DFT results

tetragonal germania by r²SCAN -> atomic volume 9.3 Å^3/atom; vs experiment: volume = 9.26 Å³/atom (diffraction)
Na2AuP (space group Cmcm), +0.5% uniaxial strain along [001] by PET-MAD-S 1.6 (machine-learned potential) (remark: without LO-TO splitting) -> ω_max(Γ) 344 cm⁻¹
C2NbTa (space group P4/mmm) by TPSS -> DOS near E_F (about ±0.2 eV) 0.333 states/eV per atom, mean magnitude of the group velocity on the Fermi surface 8.668 10⁵ m/s
silica (SiO2) (space group I4/mmm), +1% biaxial strain in the (001) plane by r²SCAN -> unit-cell parameter a 9.031 Å, length of lattice vector c 5.186 Å, theoretical density 1.887 g/cm³, mean nearest-neighbour distance 1.607 Å, shortest center-to-vertex distance in the O coordination polyhedron 1.604 Å, largest O–ligand distance in the first coordination shell 1.614 Å; vs experiment: unstrained SiO2 (hexagonal): density = 2650 kg/m³ (298 K)
C2InV (space group P63mc) by PBEsol -> formation enthalpy 0.68 eV atom⁻¹
PbVS3 (space group Pm-3m) by PBE -> DOS near E_F (about ±0.2 eV) 0.683 states/eV per atom
AuCuSn2 (space group Pmma) by PBEsol -> unit-cell parameter a 5.353 Å, unit-cell parameter b 4.208 Å, length of lattice vector c 7.295 Å, theoretical density 10.06 g/cm³, mean nearest-neighbour distance 2.675 Å
As2NbSc (space group P-6m2), at 7.5 GPa by PBEsol -> unit-cell parameter a 3.579 Å, length of lattice vector c 12.67 Å, theoretical density 6.797 g/cm³, mean nearest-neighbour distance 2.582 Å
potassium trisulfide (K2S3) (space group Cmc21) by PBEsol -> theoretical density 2.238 g/cm³, mean nearest-neighbour distance 2.506 Å, unit-cell parameter a 7.151 Å, unit-cell parameter b 9.977 Å, length of lattice vector c 7.254 Å, mean distance between the K site and its first-shell neighbors 3.260 Å; vs experiment: density = 2.12 g/cm³ (directly measured, not X-ray density), a = 7.309, b = 9.914, c = 7.473 Å (diffraction, on the paper's own axes)
C2SiZr (space group Cm) by LDA -> hole effective mass m_h* harmonically averaged over directions 1.652 mₑ
Al2B3N3P2 (space group Cm) by PBE -> lowest zone-center optical phonon frequency (negative if imaginary) -110.5 cm⁻¹
alpha-boron (space group R-3m) by GLLB-SC -> calculated direct band gap 2.467 eV; vs experiment: B (amorphous): smallest direct gap = 2.08 eV (298 K, onset of direct absorption, tentative assignment, 0.37 um film, optical absorption)
Ga2LiPd (space group Fm-3m), at 15 GPa by PET-OMat-S (machine-learned potential) (remark: without LO-TO splitting) -> ω_max(Γ) 416 cm⁻¹
YScInN3 (space group P3m1) by MACE-MPA-0 (machine-learned potential) -> atomic volume 13.1 Å^3/atom
tantalum ditelluride (TaTe2), atomically thin sheet by PBE -> lowest zone-center optical phonon frequency (negative if imaginary) 104.8 cm⁻¹
PbS2Zn (space group P-6m2) by rev-vdW-DF2 (remark: doubtful) -> length of lattice vector c 17.00 Å